First-principles data

(001) Cr<sub>4</sub>AlTe<sub>8</sub> surface [F-43m, no. 216], 16.6 Å film by HSE06 -> net spin moment 0.86 μB per atom
(10-10) CoAuCu<sub>4</sub>Sn<sub>6</sub> surface [P-3m1, no. 164], 3.5 Å film by HSE06 -> net spin moment 0.09 μB per atom
Fe<sub>2</sub>AgS<sub>3</sub> [P2<sub>1</sub>/c, no. 14] by HSE06 -> net spin moment 1.00 μB per atom
Ba<sub>2</sub>FeO<sub>2</sub>F<sub>2</sub> [I4/mmm, no. 139] by N12 -> net spin moment 0.48 μB per atom
(110) Fe<sub>3</sub>Pd<sub>5</sub> surface [P4/mmm, no. 123], 5.7 Å film by HSE06 -> net spin moment 1.48 μB per atom
TaCo2In [Fm-3m], (110) surface, 6.4 Å film by r2SCAN -> net spin moment 0.53 μB per atom
Sr3Co2O4Cl2 [I4/mmm] by PBEsol -> net spin moment 0.39 μB per atom
CoNi<sub>2</sub>Zn [I4/mmm, no. 139] by LDA -> net spin moment 0.57 μB per atom
Mn<sub>2</sub>VB<sub>4</sub> [P1, no. 1] by PBEsol -> net spin moment 0.31 μB per atom
Hf3FeRh2 [P4/mmm], (101) surface, 11.9 Å film by PBEsol -> net spin moment 0.05 μB per atom
Co<sub>5</sub>Si [P4/mmm, no. 123] by HISS (remark: doubtful: the cells may be in different spin or electronic states, so their differences needn't come from the stated change) -> net spin moment 1.28 μB per atom
Sc2FeSi2 [C2/m], (010) surface, 5.9 Å film by HSE06 -> net spin moment 0.45 μB per atom
TaCo3 [I4/mmm] by HISS -> net spin moment 1.00 μB per atom
(100) MoCo<sub>3</sub>Ni<sub>4</sub> surface [I4/mmm, no. 139], 3.5 Å film by HSE06 -> net spin moment 1.19 μB per atom
Sc2ZrCo3 [P4/mmm] by r2SCAN+rVV10 -> net spin moment 0.23 μB per atom
MnCoPtGa, film, in (110) orientation,, about 8 Å thick by SOGGA -> net spin moment 1.20 μB per atom
Sr<sub>2</sub>UCuAgS<sub>5</sub> [Cm, no. 8] by HSE06 -> net spin moment 0.20 μB per atom
(001) V<sub>4</sub>SbSe<sub>8</sub> surface [F-43m, no. 216], 15.3 Å film by PBEsol -> net spin moment 0.30 μB per atom
(110) Rh<sub>2</sub>NiGe surface [Fm-3m, no. 225], 6.2 Å film by HISS (remark: doubtful: the cells may be in different spin or electronic states, so their differences needn't come from the stated change) -> net spin moment 0.50 μB per atom
Mn<sub>4</sub>Cr<sub>3</sub>Ru [Pmmm, no. 47] by AM05 (remark: doubtful) -> net spin moment 0.25 μB per atom
(100) Pt<sub>2</sub>PdNi<sub>6</sub> surface [P4<sub>2</sub>/mnm, no. 136], 7.7 Å film by r2SCAN -> net spin moment 0.71 μB per atom
Ni5Ge [Cmme], (110) surface, 4.0 Å film by AM05 -> net spin moment 0.29 μB per atom
GdPdBi, (110) film, about 12 Å thick by HSE12s -> net spin moment 2.35 μB per atom
cubic perovskite SRO by r2SCAN -> net spin moment 0.41 μB per atom; vs experiment: SrRuO3 (orthorhombic distorted perovskite (GdFeO3 type), Pnma): saturation moment per atom 0.28 μB (high-field magnetization)
(001) wolframite-type nickel molybdate surface [P2/c, no. 13], 4.9 Å film by PBEsol (remark: not the ground state) -> net spin moment 0.33 μB per atom
Fe<sub>2</sub>PdNi<sub>6</sub> [C2/m, no. 12] by LDA -> net spin moment 1.05 μB per atom
corundum-type V2O3 [R-3c], (10-11) surface, 7.9 Å film by r2SCAN+D3(BJ) -> net spin moment 0.80 μB per atom
Co3AgCu3 [R3m] by MS-PBEl -> net spin moment 0.74 μB per atom
FePdAl2 [P4/mmm], (110) surface, 4.1 Å film by r2SCAN -> net spin moment 0.64 μB per atom
(100) ZrWCoSi<sub>2</sub> surface [I-4m2, no. 119], 5.6 Å film by HISS -> net spin moment 0.49 μB per atom
Fe3Pt [R-3m], (0001) surface, 4.3 Å film by PBEsol -> net spin moment 2.26 μB per atom
(10-10) Y<sub>3</sub>MnAl<sub>3</sub>Ge<sub>2</sub> surface [P-62m, no. 189], 17.9 Å film by MS0 (remark: not the ground state) -> net spin moment 0.30 μB per atom